Compound & Space group & System & experiment & Functional & V/N [Å3/atom] \\
\hline
Al3STe2 & I4/mmm & at 3 GPa & - & r2SCAN+rVV10 & 21.4 \\
Ta2O5 & Cmmm & -1% biaxial strain in the (001) plane & unstrained Ta2O5 (Pmmm): volume = 12.73 Å³/atom (diffraction) & rev-vdW-DF2 & 13.5 \\
Ni3Pd3Sn2 & Pmm2 & - & - & PBEsol & 14.2 \\
gallium indium oxide GaInO3 & R3c & - & GaInO3 (P63/mmc): volume = 11.42 Å³/atom (diffraction) & SevenNet-l3i5 (machine-learned potential) & 11.5 \\
Ta2NbN3 & P-6m2 & - & - & PBE & 10.9 \\
Mn5Se8 & C2/m & - & - & PBE & 21.3 \\
indium gallium selenide InGaSe2 & P-3m1 & - & - & optB88-vdW & 28.4 \\
cerium aluminum germanide CeAlGe & I41md & -1.5% uniaxial strain along [100] & - & PBEsol & 21.5 \\
Sn3Ge5 & P3m1 & -0.5% biaxial strain in the (0001) plane & - & PBEsol & 26.9 \\
CGeLi4O6 & C2 & at 8 GPa & - & r2SCAN & 8.8 \\
CdS3SeZn3 & R3m & - & - & PET-OMat-S (machine-learned potential) & 22.4 \\
Ti3Cu2Al2 & I4mm & - & - & PBEsol & 14.5 \\
MoSeTe & P-6m2 & - & - & PBE+D3(BJ) & 21.7 \\
titanium vanadium phosphide TiVP2 & Imm2 & - & - & r2SCAN & 14.4 \\
diamond cubic Si & Fd-3m & - & volume = 20.02 Å³/atom (diffraction) & revTPSS & 20.1 \\
cesium rubidium gold germanide CsRb5Au2Ge8 & Pmm2 & -1.6% biaxial strain in the (001) plane & - & PBEsol & 31.7 \\